crystal & space group & system & functional & result & measured \\
\hline
C30H12O4 & P-1 & under an applied pressure of 2 GPa & HSE06+D3 & lattice constant a 8.707 Å; lattice constant b 9.183 Å; lattice constant c 11.53 Å; density 1.798 g/cm³; mean distance to the nearest neighbour 1.210 Å; shortest distance from H to its first shell of neighbours 1.075 Å & C30H12O4 (P-1): a = 9.009, b = 9.437, c = 12.056 Å (single crystal, 298 K, synchrotron single-crystal X-ray diffraction, on the paper's own axes) \\
Zr-Ti-Ta-W compound ZrTiTa12W2 & Fm-3 & - & r²SCAN & lattice constant a 10.54 Å; density 15.20 g/cm³; mean distance to the nearest neighbour 2.695 Å; shortest distance from W to its first shell of neighbours 2.940 Å; longest distance from W to its first shell of neighbours 2.940 Å & - \\
ordered In0.4Ga0.6P & Imm2 & - & HSE & lattice constant a 3.980 Å; lattice constant b 20.00 Å; lattice constant c 5.629 Å; density 4.402 g/cm³; mean distance to the nearest neighbour 2.399 Å; shortest distance from Ga to its first shell of neighbours 2.362 Å & - \\
W2CrSe4Te2 & P3m1 & (0001) biaxial strain, ε = +1.5% & r2SCAN+rVV10 & lattice constant a 3.402 Å; lattice constant c 20.66 Å; density 7.947 g/cm³; mean distance to the nearest neighbour 2.571 Å; shortest distance from Cr to its first shell of neighbours 2.604 Å; longest distance from Cr to its first shell of neighbours 2.604 Å & - \\
Mn-Pt-Ni compound Mn3Pt4Ni & Cmmm & +3.6% [100] uniaxial strain & GGA-PBEsol & lattice constant a 7.626 Å; lattice constant b 7.613 Å; lattice constant c 3.797 Å; density 15.12 g/cm³; mean distance to the nearest neighbour 2.680 Å; shortest distance from Mn to its first shell of neighbours 2.673 Å & - \\
lanthanum yttrium lutetium oxide (La3YLu2O9) & P3m1 & - & r²SCAN & lattice constant a 3.779 Å; lattice constant c 17.83 Å; density 7.527 g/cm³; mean distance to the nearest neighbour 2.320 Å; shortest distance from Lu to its first shell of neighbours 2.171 Å; longest distance from Lu to its first shell of neighbours 2.231 Å & - \\
MnFe2Pt2Pd5 & P4mm & -1.6% biaxial strain in the (001) plane & GGA-PBEsol & lattice constant a 2.692 Å; lattice constant c 19.11 Å; density 13.05 g/cm³; mean distance to the nearest neighbour 2.637 Å; shortest distance from Fe to its first shell of neighbours 2.607 Å; longest distance from Fe to its first shell of neighbours 2.692 Å & - \\
PbGe3SSe3 & Cm & - & HSE & lattice constant a 14.41 Å; lattice constant b 3.979 Å; lattice constant c 6.931 Å; density 5.878 g/cm³; mean distance to the nearest neighbour 2.633 Å; β of the conventional cell 99.32 ° & - \\
IrPtRh4Ni2Al8 & Imm2 & - & r²SCAN & lattice constant a 5.819 Å; lattice constant b 8.479 Å; lattice constant c 8.502 Å; density 8.964 g/cm³; mean distance to the nearest neighbour 2.549 Å; shortest distance from Ir to its first shell of neighbours 2.540 Å & - \\
Pb4Fe3O8Cl & P4/mmm & under an applied pressure of 3 GPa & r²SCAN & lattice constant a 3.893 Å; lattice constant c 15.20 Å; density 8.361 g/cm³; mean distance to the nearest neighbour 2.167 Å & Pb4Fe3O8Cl (P4/mmm) at ambient pressure: a = 3.905, c = 15.252 Å (10 K, neutron powder diffraction); Pb4Fe3O8Cl (hematophanite, P4/mmm) at ambient pressure: density 7.7 g/cm³ \\
Co-Ag-Ni compound Co2AgNi5 & P2 & - & r²SCAN & lattice constant a 4.301 Å; lattice constant b 5.157 Å; lattice constant c 4.326 Å; density 9.421 g/cm³; mean distance to the nearest neighbour 2.457 Å; β of the conventional cell 107.4 ° & - \\
LaAlO & P4/nmm & - & r²SCAN & lattice constant a 3.993 Å; lattice constant c 8.489 Å; density 4.462 g/cm³; mean distance to the nearest neighbour 2.553 Å; shortest distance from Al to its first shell of neighbours 2.959 Å; longest distance from Al to its first shell of neighbours 2.959 Å & - \\
Mn-Fe-Co-Ni compound MnFeCo2Ni6 & P21/m & - & GGA-PBEsol & lattice constant a 7.822 Å; lattice constant b 3.472 Å; lattice constant c 7.855 Å; density 9.042 g/cm³; mean distance to the nearest neighbour 2.436 Å; β of the conventional cell 90.34 ° & - \\
calcium-ferrite-type CaGa2O4 & Pnma & - & r²SCAN & lattice constant a 9.135 Å; lattice constant b 2.991 Å; lattice constant c 10.60 Å; density 5.586 g/cm³; mean distance to the nearest neighbour 2.039 Å & a = 9.125, b = 2.985, c = 10.561 Å (laboratory powder XRD, on the paper's own axes) \\
C8H8N18O8 & P-1 & (001) biaxial strain, ε = +2% & HSE06+D3 & lattice constant a 7.756 Å; lattice constant b 8.123 Å; lattice constant c 7.786 Å; density 1.808 g/cm³; mean distance to the nearest neighbour 1.191 Å; shortest distance from O to its first shell of neighbours 1.218 Å & C8H8N18O8 (P-1): a = 7.539, b = 7.872, c = 7.974 Å (single crystal, 85 K, single-crystal X-ray diffraction, on the paper's own axes) \\
scandium iron aluminum carbide (Sc2FeAlC) & P4/mmm & under an applied pressure of 3 GPa & r²SCAN & lattice constant a 4.506 Å; lattice constant c 3.622 Å; density 4.171 g/cm³; mean distance to the nearest neighbour 2.204 Å; shortest distance from Fe to its first shell of neighbours 1.811 Å; longest distance from Fe to its first shell of neighbours 1.811 Å & - \\